Relaxed structures from a DFT study of Sn on Se's site in GeSe (Pnma)

They can include metastable forms and reference structures, such as a clean host or a free molecule. Learned potentials proposed many of the starting structures, and made any amorphous part.

A periodic cell (Ge24Se23Sn, charge +4), relaxed in r2SCAN+rVV10 with forces of up to 0.16 eV/Å left:
48
Lattice="0 -3.7969 -9.0978 0 -11.3908 0 -10.9665 0 -4.5489" pbc="T T T"
Ge -9.726 -6.632 -13.106
Ge -9.578 -10.437 -13.029
Se -9.614 -12.46 -11.403
Se -9.357 -8.483 -11.398
Se -9.478 -4.688 -11.444
Ge -7.006 -4.765 -11.05
Ge -5.876 -11.584 -10.88
Ge -6.82 -8.138 -10.942
Sn -7.636 -13.541 -9.953
Ge -1.386 -12.528 -9.567
Ge -1.336 -4.722 -9.505
Ge -1.227 -8.69 -9.42
Se -6.81 -10.022 -9.247
Se -7.214 -6.381 -9.16
Se -3.954 -12.448 -9.055
Se -3.74 -8.639 -9.092
Se -3.858 -4.863 -9.102
Ge -9.323 -10.409 -8.768
Ge -9.638 -6.673 -8.49
Ge -10.469 -3.026 -8.168
Se -8.649 -12.561 -7.503
Ge -4.204 -10.482 -7.395
Ge -4.187 -6.771 -7.408
Ge -4.324 -3.036 -7.416
Se -9.118 -8.603 -6.934
Se -1.731 -10.57 -6.773
Se -1.678 -6.734 -6.793
Se -1.856 -2.955 -6.775
Se -9.379 -4.833 -6.722
Ge -6.676 -8.483 -6.156
Ge -6.853 -4.661 -6.105
Ge -6.269 -12.258 -5.977
Ge -1.323 -4.843 -5.157
Ge -1.368 -12.463 -5.138
Ge -1.202 -8.639 -5.145
Se -7.099 -10.377 -4.498
Se -3.688 -8.67 -4.498
Se -7.177 -2.746 -4.467
Se -3.847 -12.492 -4.398
Se -7.072 -6.649 -4.364
Se -3.806 -4.864 -4.438
Ge -9.623 -10.476 -4.147
Ge -3.805 -6.796 -2.935
Ge -4.065 -10.542 -2.735
Ge -4.116 -3.003 -2.704
Se -1.585 -10.557 -2.222
Se -1.536 -6.766 -2.072
Se -1.554 -2.951 -2.033

A periodic cell (Ge24Se23Sn, charge +4), relaxed in r2SCAN+rVV10:
48
Lattice="0 -3.7969 -9.0978 0 -11.3908 0 -10.9665 0 -4.5489" pbc="T T T"
Ge -9.817 -10.4 -13.101
Ge -10.158 -6.581 -12.848
Se -9.372 -12.334 -11.504
Se -9.443 -8.518 -11.373
Se -9.455 -4.55 -11.357
Ge -6.68 -11.915 -11.292
Ge -6.999 -4.829 -11.081
Ge -6.897 -8.376 -10.94
Ge -1.354 -4.656 -9.625
Ge -1.418 -8.658 -9.546
Se -7.028 -10.382 -9.341
Se -3.853 -12.408 -9.153
Se -7.221 -6.536 -9.236
Se -3.916 -8.591 -9.144
Se -3.856 -4.765 -9.11
Ge -9.468 -10.556 -8.762
Ge -9.683 -6.743 -8.648
Ge -10.74 -2.875 -8.267
Sn -7.395 -3.281 -8.167
Ge -4.211 -10.504 -7.497
Ge -4.192 -6.696 -7.476
Ge -4.082 -2.855 -7.465
Se -9.061 -12.62 -7.245
Se -9.422 -4.689 -7.055
Se -9.209 -8.604 -6.995
Se -1.694 -10.421 -6.911
Se -1.643 -6.684 -6.85
Se -1.644 -2.87 -6.885
Ge -6.763 -8.476 -6.301
Ge -6.089 -12.244 -5.884
Ge -6.206 -4.57 -5.631
Ge -1.201 -12.309 -5.314
Ge -1.336 -4.729 -5.237
Ge -1.263 -8.591 -5.133
Se -7.071 -10.331 -4.571
Se -3.752 -8.594 -4.583
Se -3.759 -12.387 -4.536
Se -7.181 -6.627 -4.457
Se -3.886 -4.793 -4.501
Se -7.14 -2.614 -4.298
Ge -9.601 -10.401 -4.156
Ge -4.122 -6.814 -2.859
Ge -4.248 -2.851 -2.85
Ge -4.107 -10.448 -2.84
Se -1.613 -10.478 -2.298
Se -1.687 -6.66 -2.242
Se -1.751 -2.878 -2.107
Ge -1.326 -8.585 -0.605

A periodic cell (Ge24Se23Sn, charge +3, atomic moments summing to 0.6 μB), relaxed in r2SCAN+rVV10:
48
Lattice="0 -3.7969 -9.0978 0 -11.3908 0 -10.9665 0 -4.5489" pbc="T T T"
Ge -9.551 -10.495 -13.051
Se -9.49 -4.764 -11.484
Se -9.514 -12.503 -11.373
Se -9.343 -8.534 -11.441
Ge -7.041 -4.75 -10.95
Ge -6.818 -8.268 -10.912
Ge -5.764 -11.848 -10.502
Sn -7.653 -13.645 -9.759
Ge -1.338 -12.402 -9.645
Ge -1.307 -8.657 -9.476
Ge -1.38 -4.681 -9.525
Se -6.879 -10.087 -9.162
Se -7.261 -6.469 -9.166
Se -3.797 -8.601 -9.026
Se -3.878 -4.804 -9.036
Se -3.87 -12.399 -8.903
Ge -9.378 -10.477 -8.763
Ge -9.71 -6.724 -8.547
Ge -10.583 -3.068 -8.193
Se -8.754 -12.6 -7.432
Ge -4.199 -6.723 -7.353
Ge -4.145 -10.406 -7.271
Ge -4.23 -3.036 -7.245
Se -9.222 -8.635 -6.955
Se -1.652 -10.475 -6.778
Se -1.684 -6.685 -6.777
Se -9.503 -4.883 -6.768
Se -1.726 -2.893 -6.812
Ge -6.967 -4.657 -6.262
Ge -6.765 -8.502 -6.242
Ge -6.368 -12.266 -6.007
Ge -1.287 -12.385 -5.167
Ge -1.378 -4.784 -5.158
Ge -1.249 -8.563 -5.091
Se -7.085 -6.595 -4.554
Se -3.852 -4.735 -4.609
Se -3.83 -12.39 -4.463
Se -7.134 -10.37 -4.515
Se -3.752 -8.595 -4.52
Se -7.188 -2.804 -4.52
Ge -9.637 -10.505 -4.112
Ge -9.7 -2.873 -4.066
Ge -4.049 -6.686 -2.951
Ge -4.213 -2.925 -2.862
Ge -4.123 -10.458 -2.791
Se -1.655 -10.488 -2.214
Se -1.679 -6.689 -2.147
Se -1.677 -2.905 -2.065

A periodic cell (Ge24Se23Sn, charge +3, atomic moments summing to 0.6 μB), relaxed in r2SCAN+rVV10 with forces of up to 0.11 eV/Å left:
48
Lattice="0 -3.7969 -9.0978 0 -11.3908 0 -10.9665 0 -4.5489" pbc="T T T"
Ge -9.607 -10.486 -13.031
Se -9.568 -4.762 -11.488
Se -9.583 -12.498 -11.371
Se -9.387 -8.526 -11.423
Ge -7.119 -4.722 -10.956
Ge -6.851 -8.247 -10.917
Ge -5.835 -11.825 -10.566
Sn -7.739 -13.626 -9.743
Ge -1.377 -12.441 -9.611
Ge -1.292 -8.659 -9.484
Ge -1.43 -4.703 -9.528
Se -6.919 -10.088 -9.17
Se -7.297 -6.449 -9.179
Se -3.798 -8.625 -9.045
Se -3.93 -4.826 -9.046
Se -3.927 -12.397 -8.95
Ge -9.413 -10.435 -8.757
Ge -9.738 -6.709 -8.522
Ge -10.546 -3.038 -8.172
Se -8.806 -12.559 -7.388
Ge -4.228 -6.749 -7.366
Ge -4.21 -10.416 -7.296
Ge -4.303 -3.016 -7.299
Se -9.229 -8.614 -6.933
Se -1.727 -10.509 -6.764
Se -1.722 -6.686 -6.779
Se -9.475 -4.86 -6.762
Se -1.813 -2.909 -6.802
Ge -6.772 -8.5 -6.198
Ge -6.942 -4.658 -6.179
Ge -6.404 -12.268 -5.982
Ge -1.383 -4.789 -5.153
Ge -1.372 -12.409 -5.146
Ge -1.287 -8.582 -5.106
Se -7.183 -10.373 -4.495
Se -3.768 -8.606 -4.5
Se -7.132 -6.61 -4.488
Se -3.864 -4.775 -4.548
Se -7.248 -2.776 -4.475
Se -3.893 -12.412 -4.441
Ge -9.698 -10.495 -4.124
Ge -9.779 -2.884 -4.059
Ge -4.011 -6.702 -2.91
Ge -4.161 -10.467 -2.777
Ge -4.208 -2.949 -2.81
Se -1.691 -10.494 -2.212
Se -1.642 -6.719 -2.134
Se -1.678 -2.915 -2.076

A periodic cell (Ge48Se47Sn, charge +3, atomic moments summing to 0.6 μB), relaxed in r2SCAN+rVV10:
96
Lattice="-10.9665 0 9.0978 10.9665 0 9.0978 0 11.3908 9.0978" pbc="T T T"
Se -1.687 0.93 2.237
Ge -1.377 2.818 3.938
Sn 3.305 1.498 4.118
Ge 0.39 0.759 5.389
Ge -4.224 0.975 6.201
Se 2.038 2.671 6.341
Se -1.541 4.744 6.795
Se 1.683 6.61 6.774
Se -1.647 0.957 6.987
Ge 4.547 2.857 7.568
Ge -1.295 6.671 8.477
Ge -1.3 2.96 8.605
Se 3.897 0.953 9.114
Se -3.82 2.866 9.104
Se 7.067 2.869 9.145
Se 3.922 4.77 9.108
Se -3.85 6.665 9.071
Se -7.127 0.974 9.165
Ge 1.385 1.016 9.645
Ge 1.41 4.711 9.604
Ge 1.355 8.477 9.568
Ge -9.641 0.941 9.672
Ge -4.033 4.766 10.725
Ge 6.759 0.917 10.805
Ge -4.163 8.55 10.785
Ge -4.066 0.991 10.86
Ge 6.826 4.78 10.883
Se 1.608 6.601 11.297
Se 1.501 10.364 11.302
Se -1.579 0.978 11.398
Se 1.622 2.875 11.375
Se -1.597 4.776 11.403
Se -1.639 8.544 11.4
Se -9.395 2.706 11.517
Ge 4.106 6.631 11.935
Ge -6.77 6.868 11.879
Ge 3.946 10.36 11.918
Ge 4.131 2.885 11.964
Ge -5.766 3.279 12.303
Ge -1.21 2.87 13.04
Ge -1.443 10.459 13.034
Ge -1.31 6.684 13.134
Se 7.094 2.854 13.642
Se -6.885 5.05 13.644
Se 3.796 8.554 13.643
Se -7.086 8.66 13.642
Se 3.87 1.004 13.669
Se 3.869 4.768 13.662
Se 7.108 6.634 13.669
Se -3.806 6.683 13.725
Se -3.886 10.451 13.686
Se -3.77 2.909 13.855
Ge -9.451 4.769 14.043
Ge 1.377 4.737 14.245
Ge 1.374 0.974 14.265
Ge 1.284 8.47 14.255
Ge 6.888 4.736 15.387
Ge 6.825 8.531 15.365
Ge -4.137 8.57 15.433
Ge -4.101 0.882 15.474
Ge -4.065 4.894 15.525
Se 9.341 8.561 15.899
Se -1.614 0.965 15.958
Se 1.616 2.87 15.972
Se -1.581 4.77 16.007
Se 1.629 6.607 15.968
Se -1.63 8.556 16.011
Se 1.492 10.376 15.959
Ge 4.043 10.519 16.414
Ge 4.113 2.855 16.543
Ge 4.149 6.643 16.512
Ge -6.783 6.684 16.503
Ge -6.841 10.498 16.536
Ge 9.614 10.433 17.645
Ge -1.36 2.845 17.682
Ge -1.319 6.663 17.726
Ge -1.343 10.37 17.78
Se 3.858 8.624 18.12
Se -7.092 8.578 18.233
Se 7.085 10.44 18.161
Se 3.911 4.748 18.272
Se -3.838 6.679 18.287
Se -3.861 10.486 18.267
Ge 1.351 8.601 18.741
Ge 1.459 4.73 18.899
Ge -4.149 8.58 19.98
Se 1.612 10.509 20.432
Se -1.614 4.745 20.492
Se 1.681 6.704 20.481
Se -1.644 8.568 20.55
Ge 4.12 10.534 21.032
Ge -1.36 6.647 22.231
Ge -1.378 10.462 22.247
Se -3.914 10.484 22.782
Ge 1.378 8.572 23.32
Se 1.623 10.454 25.053

A periodic cell (Ge24Se23Sn, charge +3, atomic moments summing to 0.6 μB), relaxed in r2SCAN+rVV10 with forces of up to 0.11 eV/Å left:
48
Lattice="0 -3.7969 -9.0978 0 -11.3908 0 -10.9665 0 -4.5489" pbc="T T T"
Ge -9.766 -10.456 -13.122
Se -9.367 -12.36 -11.46
Se -9.41 -8.5 -11.495
Se -9.458 -4.698 -11.463
Ge -6.751 -11.942 -11.301
Ge -6.91 -8.368 -10.934
Ge -7.067 -4.585 -10.771
Ge -1.431 -12.412 -9.612
Ge -1.379 -4.675 -9.575
Ge -1.427 -8.668 -9.481
Se -7.097 -10.362 -9.368
Se -7.274 -6.553 -9.204
Se -3.952 -12.443 -9.059
Se -3.927 -8.599 -9.068
Se -3.877 -4.789 -9.05
Ge -9.524 -10.543 -8.735
Ge -9.736 -6.754 -8.611
Sn -7.401 -3.318 -8.193
Ge -10.741 -2.936 -8.22
Ge -4.244 -10.505 -7.408
Ge -4.214 -6.708 -7.379
Ge -4.094 -2.91 -7.369
Se -8.979 -12.577 -7.239
Se -9.258 -8.625 -6.953
Se -9.431 -4.733 -7.007
Se -1.724 -10.473 -6.844
Se -1.721 -6.691 -6.841
Se -1.642 -2.878 -6.815
Ge -6.806 -8.518 -6.268
Ge -6.4 -12.262 -6.034
Ge -6.074 -4.635 -5.8
Ge -1.354 -12.326 -5.167
Ge -1.298 -4.801 -5.237
Ge -1.299 -8.573 -5.14
Se -7.141 -10.39 -4.554
Se -3.837 -12.412 -4.531
Se -3.774 -8.613 -4.538
Se -7.153 -6.665 -4.459
Se -3.806 -4.808 -4.413
Se -7.024 -2.723 -4.381
Ge -9.658 -10.423 -4.111
Ge -9.611 -2.831 -4.102
Ge -4.173 -10.487 -2.829
Ge -4.147 -6.813 -2.818
Ge -4.263 -2.862 -2.81
Se -1.69 -10.478 -2.242
Se -1.734 -6.698 -2.159
Se -1.755 -2.899 -2.066

A periodic cell (Ge24Se23Sn, charge +4), relaxed in HSE06:
48
Lattice="0 -3.7969 -9.0978 0 -11.3908 0 -10.9665 0 -4.5489" pbc="T T T"
Ge -9.734 -10.409 -13.13
Ge -9.773 -6.615 -13.068
Se -9.427 -12.334 -11.44
Se -9.424 -8.511 -11.431
Se -9.456 -4.654 -11.403
Ge -7.015 -11.862 -11.235
Ge -7.097 -5.119 -11.161
Ge -6.911 -8.43 -10.855
Sn -5.683 -14.217 -10.317
Ge -1.349 -12.35 -9.548
Ge -1.328 -4.697 -9.503
Ge -1.388 -8.641 -9.433
Se -7.159 -10.394 -9.273
Se -7.28 -6.548 -9.17
Se -3.898 -8.583 -9.062
Se -3.842 -12.453 -8.957
Se -3.856 -4.71 -9.006
Ge -9.615 -10.438 -8.564
Ge -9.726 -6.652 -8.444
Ge -10.384 -2.854 -8.097
Ge -4.256 -10.445 -7.362
Ge -4.281 -6.717 -7.38
Ge -4.081 -2.915 -7.177
Se -9.26 -12.307 -6.867
Se -9.181 -8.549 -6.864
Se -1.717 -10.509 -6.842
Se -1.763 -6.634 -6.804
Se -9.412 -4.773 -6.699
Se -1.627 -2.905 -6.728
Ge -6.788 -12.306 -6.169
Ge -6.734 -8.504 -6.17
Ge -6.929 -4.628 -6.175
Ge -1.166 -8.566 -5.252
Ge -1.261 -12.347 -5.144
Ge -1.359 -4.812 -5.056
Se -3.736 -12.418 -4.498
Se -7.133 -10.404 -4.52
Se -3.683 -8.568 -4.549
Se -7.138 -6.608 -4.451
Se -3.799 -4.795 -4.44
Se -7.215 -2.758 -4.426
Ge -9.627 -10.411 -4.106
Ge -3.743 -10.466 -3.06
Ge -4.093 -6.72 -2.782
Ge -4.098 -2.918 -2.775
Se -1.511 -10.462 -2.176
Se -1.67 -6.675 -2.106
Se -1.617 -2.876 -2.037

A periodic cell (Ge24Se23Sn, charge +3, net moment 1 μB), relaxed in HSE06:
48
Lattice="0 -3.7969 -9.0978 0 -11.3908 0 -10.9665 0 -4.5489" pbc="T T T"
Ge -9.693 -6.593 -13.083
Se -9.391 -12.299 -11.429
Se -9.371 -8.5 -11.435
Se -9.305 -4.679 -11.39
Ge -6.97 -11.755 -11.202
Ge -6.924 -5.224 -11.108
Ge -6.893 -8.405 -10.743
Sn -5.844 -14.166 -10.364
Ge -1.353 -12.366 -9.531
Ge -1.334 -4.716 -9.485
Ge -1.364 -8.659 -9.435
Se -7.172 -10.375 -9.164
Se -3.872 -8.597 -9.05
Se -7.286 -6.546 -9.046
Se -3.852 -4.742 -9.008
Se -3.849 -12.466 -8.948
Ge -9.644 -10.423 -8.539
Ge -9.765 -6.65 -8.457
Ge -10.449 -2.845 -8.123
Ge -4.237 -6.723 -7.363
Ge -4.232 -10.465 -7.346
Ge -4.087 -2.944 -7.196
Se -9.335 -12.301 -6.856
Se -1.687 -10.504 -6.839
Se -9.257 -8.539 -6.836
Se -1.713 -6.648 -6.783
Se -9.514 -4.765 -6.736
Se -1.623 -2.905 -6.724
Ge -7.013 -4.621 -6.351
Ge -6.854 -12.31 -6.246
Ge -6.786 -8.479 -6.223
Ge -1.14 -8.578 -5.223
Ge -1.268 -12.339 -5.141
Ge -1.341 -4.815 -5.056
Se -7.118 -6.534 -4.576
Se -7.197 -2.808 -4.573
Se -3.753 -12.41 -4.486
Se -7.131 -10.399 -4.547
Se -3.669 -8.58 -4.537
Se -3.779 -4.806 -4.449
Ge -9.598 -10.42 -4.049
Ge -9.679 -6.601 -4.035
Ge -3.805 -10.465 -3.022
Ge -4.098 -6.727 -2.797
Ge -4.119 -2.924 -2.785
Se -1.561 -10.476 -2.161
Se -1.673 -6.69 -2.1
Se -1.626 -2.887 -2.036

A periodic cell (Ge24Se23Sn, charge +2), relaxed in HSE06:
48
Lattice="0 -3.7969 -9.0978 0 -11.3908 0 -10.9665 0 -4.5489" pbc="T T T"
Ge -9.542 -10.501 -13.042
Se -9.483 -4.796 -11.499
Se -9.455 -12.508 -11.358
Se -9.333 -8.542 -11.438
Ge -6.82 -8.289 -10.886
Ge -7.056 -4.744 -10.883
Ge -5.723 -11.928 -10.411
Sn -7.634 -13.653 -9.702
Ge -1.316 -8.671 -9.553
Ge -1.411 -4.696 -9.544
Se -6.882 -10.108 -9.141
Se -7.288 -6.493 -9.13
Se -3.781 -8.61 -9.013
Se -3.865 -4.785 -8.967
Se -3.828 -12.417 -8.844
Ge -9.353 -10.48 -8.774
Ge -9.726 -6.754 -8.519
Ge -10.574 -3.117 -8.209
Se -8.752 -12.618 -7.444
Ge -4.113 -10.407 -7.253
Ge -4.149 -6.73 -7.334
Ge -4.111 -3.026 -7.111
Se -9.224 -8.664 -6.929
Se -1.631 -10.448 -6.769
Se -1.644 -6.684 -6.764
Se -9.522 -4.902 -6.754
Se -1.602 -2.873 -6.847
Ge -6.974 -4.66 -6.284
Ge -6.76 -8.523 -6.244
Ge -6.416 -12.277 -6.027
Ge -1.278 -12.36 -5.167
Ge -1.397 -4.756 -5.181
Ge -1.301 -8.55 -5.046
Se -3.865 -4.669 -4.798
Se -7.087 -6.584 -4.578
Se -3.812 -12.345 -4.506
Se -7.16 -10.39 -4.511
Se -3.789 -8.565 -4.517
Se -7.192 -2.817 -4.532
Ge -9.657 -10.505 -4.084
Ge -9.689 -2.898 -4.086
Ge -4.206 -6.588 -2.965
Ge -4.227 -2.925 -2.982
Ge -4.143 -10.415 -2.81
Se -1.69 -10.462 -2.197
Se -1.747 -6.695 -2.194
Se -1.709 -2.907 -2.132
Ge -1.341 -8.554 -0.565

A periodic cell (Ge24Se23Sn, charge +1, net moment 1 μB), relaxed in HSE06:
48
Lattice="0 -3.7969 -9.0978 0 -11.3908 0 -10.9665 0 -4.5489" pbc="T T T"
Ge -9.477 -10.62 -12.942
Se -9.397 -4.82 -11.578
Se -9.232 -8.599 -11.419
Se -9.26 -12.564 -11.297
Ge -6.976 -4.764 -10.957
Ge -6.755 -8.402 -10.793
Ge -5.758 -12.063 -10.399
Ge -1.344 -8.629 -9.614
Ge -1.397 -4.722 -9.589
Sn -7.538 -13.861 -9.527
Se -7.214 -6.501 -9.178
Se -6.963 -10.244 -9.069
Se -3.791 -8.59 -9.007
Se -3.835 -4.76 -8.962
Se -3.816 -12.412 -8.829
Ge -9.495 -10.444 -8.68
Ge -9.685 -6.645 -8.609
Ge -10.146 -2.876 -8.272
Ge -4.105 -6.703 -7.326
Ge -4.122 -10.4 -7.245
Ge -4.063 -3.017 -7.074
Se -9.268 -8.53 -6.975
Se -9.412 -12.261 -6.845
Se -1.628 -10.444 -6.759
Se -1.613 -6.67 -6.774
Se -9.462 -4.816 -6.813
Se -1.556 -2.837 -6.798
Ge -6.937 -12.374 -6.345
Ge -6.784 -8.534 -6.32
Ge -6.955 -4.696 -6.322
Ge -1.301 -12.334 -5.097
Ge -1.294 -8.538 -5.069
Ge -1.295 -4.741 -5.132
Se -7.167 -10.46 -4.668
Se -3.795 -4.679 -4.735
Se -3.785 -8.57 -4.559
Se -7.061 -6.623 -4.624
Se -7.248 -2.843 -4.63
Se -3.794 -12.352 -4.534
Ge -9.65 -10.465 -4.086
Ge -9.697 -2.991 -4.077
Ge -4.257 -6.619 -2.989
Ge -4.167 -2.899 -2.954
Ge -4.168 -10.435 -2.876
Se -1.736 -10.442 -2.204
Se -1.8 -6.684 -2.218
Se -1.699 -2.879 -2.171
Ge -1.359 -8.541 -0.581

A periodic cell (Ge24Se23Sn, charge +4), relaxed in DD-RSH-CAM:
48
Lattice="0 -3.7969 -9.0978 0 -11.3908 0 -10.9665 0 -4.5489" pbc="T T T"
Ge -9.745 -10.408 -13.136
Ge -9.784 -6.614 -13.071
Se -9.431 -12.332 -11.443
Se -9.426 -8.511 -11.43
Se -9.461 -4.654 -11.401
Ge -7.008 -11.86 -11.237
Ge -7.095 -5.12 -11.163
Ge -6.903 -8.426 -10.848
Sn -5.69 -14.218 -10.306
Ge -1.338 -12.35 -9.545
Ge -1.316 -4.697 -9.5
Ge -1.382 -8.641 -9.427
Se -7.159 -10.395 -9.268
Se -7.286 -6.543 -9.162
Se -3.902 -8.585 -9.064
Se -3.84 -12.452 -8.952
Se -3.855 -4.712 -9.001
Ge -9.623 -10.44 -8.563
Ge -9.74 -6.652 -8.442
Ge -10.399 -2.855 -8.105
Ge -4.27 -10.447 -7.359
Ge -4.292 -6.719 -7.377
Ge -4.088 -2.915 -7.169
Se -9.256 -12.313 -6.87
Se -9.178 -8.549 -6.862
Se -1.715 -10.509 -6.845
Se -1.759 -6.635 -6.808
Se -9.418 -4.772 -6.7
Se -1.622 -2.906 -6.732
Ge -6.774 -12.305 -6.171
Ge -6.72 -8.504 -6.169
Ge -6.925 -4.625 -6.184
Ge -1.143 -8.565 -5.256
Ge -1.246 -12.348 -5.144
Ge -1.348 -4.812 -5.056
Se -3.676 -8.569 -4.555
Se -3.731 -12.42 -4.503
Se -7.13 -10.404 -4.516
Se -7.138 -6.605 -4.453
Se -3.797 -4.794 -4.443
Se -7.214 -2.757 -4.427
Ge -9.634 -10.412 -4.111
Ge -3.75 -10.466 -3.058
Ge -4.099 -6.723 -2.786
Ge -4.114 -2.916 -2.774
Se -1.506 -10.463 -2.179
Se -1.67 -6.674 -2.106
Se -1.625 -2.878 -2.035

A periodic cell (Ge24Se23Sn, charge +3, net moment 1 μB), relaxed in DD-RSH-CAM:
48
Lattice="0 -3.7969 -9.0978 0 -11.3908 0 -10.9665 0 -4.5489" pbc="T T T"
Ge -9.704 -6.592 -13.087
Se -9.4 -12.297 -11.431
Se -9.371 -8.498 -11.434
Se -9.314 -4.677 -11.39
Ge -6.969 -11.751 -11.205
Ge -6.929 -5.227 -11.115
Ge -6.883 -8.402 -10.738
Sn -5.849 -14.169 -10.34
Ge -1.342 -12.366 -9.527
Ge -1.322 -4.717 -9.482
Ge -1.359 -8.66 -9.428
Se -7.174 -10.375 -9.16
Se -3.877 -8.6 -9.054
Se -7.291 -6.539 -9.041
Se -3.851 -4.744 -9.006
Se -3.846 -12.463 -8.946
Ge -9.655 -10.425 -8.539
Ge -9.778 -6.648 -8.455
Ge -10.464 -2.847 -8.131
Ge -4.25 -6.728 -7.361
Ge -4.244 -10.466 -7.342
Ge -4.095 -2.944 -7.192
Se -9.332 -12.306 -6.859
Se -1.683 -10.504 -6.842
Se -9.254 -8.538 -6.835
Se -1.712 -6.648 -6.787
Se -9.515 -4.762 -6.732
Se -1.62 -2.906 -6.73
Ge -7.007 -4.617 -6.353
Ge -6.841 -12.31 -6.252
Ge -6.773 -8.479 -6.224
Ge -1.115 -8.576 -5.228
Ge -1.253 -12.342 -5.143
Ge -1.33 -4.816 -5.057
Se -7.112 -6.536 -4.569
Se -7.194 -2.804 -4.568
Se -3.747 -12.414 -4.492
Se -7.128 -10.399 -4.546
Se -3.66 -8.58 -4.544
Se -3.777 -4.806 -4.451
Ge -9.605 -10.42 -4.055
Ge -9.69 -6.601 -4.039
Ge -3.806 -10.465 -3.023
Ge -4.104 -6.731 -2.801
Ge -4.135 -2.923 -2.784
Se -1.553 -10.477 -2.163
Se -1.674 -6.689 -2.099
Se -1.635 -2.889 -2.033

A periodic cell (Ge24Se23Sn, charge +2), relaxed in DD-RSH-CAM:
48
Lattice="0 -3.7969 -9.0978 0 -11.3908 0 -10.9665 0 -4.5489" pbc="T T T"
Ge -9.551 -10.497 -13.049
Se -9.483 -4.795 -11.496
Se -9.467 -12.498 -11.359
Se -9.337 -8.542 -11.437
Ge -6.814 -8.291 -10.887
Ge -7.043 -4.753 -10.892
Ge -5.714 -11.936 -10.416
Sn -7.644 -13.66 -9.695
Ge -1.306 -8.669 -9.549
Ge -1.404 -4.693 -9.543
Se -6.881 -10.112 -9.14
Se -7.286 -6.495 -9.127
Se -3.781 -8.616 -9.013
Se -3.868 -4.782 -8.967
Se -3.816 -12.421 -8.844
Ge -9.361 -10.483 -8.773
Ge -9.736 -6.752 -8.52
Ge -10.583 -3.106 -8.211
Se -8.758 -12.612 -7.428
Ge -4.12 -10.412 -7.25
Ge -4.162 -6.732 -7.335
Ge -4.119 -3.026 -7.105
Se -9.222 -8.662 -6.927
Se -1.6 -2.877 -6.851
Se -1.63 -10.449 -6.772
Se -1.646 -6.685 -6.768
Se -9.521 -4.898 -6.754
Ge -6.966 -4.657 -6.285
Ge -6.748 -8.523 -6.244
Ge -6.402 -12.274 -6.027
Ge -1.262 -12.362 -5.17
Ge -1.389 -4.758 -5.18
Ge -1.288 -8.55 -5.047
Se -3.87 -4.672 -4.806
Se -7.084 -6.584 -4.574
Se -3.811 -12.347 -4.505
Se -7.16 -10.386 -4.505
Se -3.785 -8.563 -4.521
Se -7.199 -2.815 -4.529
Ge -9.667 -10.505 -4.086
Ge -9.704 -2.897 -4.088
Ge -4.205 -6.585 -2.966
Ge -4.247 -2.93 -2.979
Ge -4.151 -10.412 -2.808
Se -1.687 -10.46 -2.202
Se -1.74 -6.693 -2.195
Se -1.721 -2.907 -2.13
Ge -1.32 -8.555 -0.566

A periodic cell (Ge24Se23Sn, charge +1, net moment 1 μB), relaxed in DD-RSH-CAM:
48
Lattice="0 -3.7969 -9.0978 0 -11.3908 0 -10.9665 0 -4.5489" pbc="T T T"
Ge -9.488 -10.617 -12.945
Se -9.392 -4.817 -11.577
Se -9.229 -8.597 -11.418
Se -9.266 -12.558 -11.299
Ge -6.957 -4.762 -10.962
Ge -6.743 -8.399 -10.791
Ge -5.75 -12.069 -10.402
Ge -1.332 -8.63 -9.609
Ge -1.388 -4.72 -9.587
Sn -7.542 -13.866 -9.511
Se -7.214 -6.499 -9.176
Se -6.962 -10.245 -9.07
Se -3.789 -8.593 -9.006
Se -3.835 -4.759 -8.963
Se -3.806 -12.414 -8.83
Ge -9.504 -10.446 -8.683
Ge -9.696 -6.644 -8.611
Ge -10.175 -2.872 -8.261
Ge -4.112 -6.704 -7.324
Ge -4.129 -10.403 -7.243
Ge -4.071 -3.016 -7.068
Se -9.267 -8.529 -6.974
Se -9.42 -12.256 -6.836
Se -1.624 -10.444 -6.763
Se -1.609 -6.67 -6.778
Se -9.467 -4.817 -6.81
Se -1.553 -2.838 -6.801
Ge -6.935 -12.376 -6.349
Ge -6.772 -8.535 -6.322
Ge -6.949 -4.692 -6.326
Ge -1.289 -12.335 -5.098
Ge -1.279 -8.538 -5.069
Ge -1.282 -4.742 -5.132
Se -7.168 -10.458 -4.665
Se -3.796 -4.683 -4.743
Se -3.78 -8.57 -4.564
Se -7.061 -6.623 -4.624
Se -7.252 -2.841 -4.628
Se -3.794 -12.355 -4.537
Ge -9.662 -10.465 -4.09
Ge -9.71 -2.989 -4.078
Ge -4.262 -6.621 -2.989
Ge -4.185 -2.903 -2.956
Ge -4.179 -10.435 -2.875
Se -1.738 -10.441 -2.208
Se -1.798 -6.683 -2.22
Se -1.707 -2.881 -2.17
Ge -1.34 -8.542 -0.581
